Simulation summary

## strontium hafnium niobium oxide Sr2HfNbO6 (P4/mmm)
MACE-MPA-0 (machine-learned potential) results
bulk elastic modulus: 162 GPa

## Fe4Ni intermetallic (Fmmm)
EAM (force field) results
bulk elastic modulus: 159 GPa
expt.: Fe0.8Ni0.2 (alloy, ε (hcp), P63/mmc): bulk modulus = 171.8 GPa (high-pressure phase, extrapolated to zero pressure, diamond-anvil XRD)

## fcc Ag
DFT-r2SCAN results
bulk elastic modulus: 105 GPa
expt.: bulk modulus = 103.8 GPa (300 K, adiabatic)

## manganese vanadium antimonide MnVSb2 (P-3m1)
SevenNet-0 (machine-learned potential) results
bulk elastic modulus: 86 GPa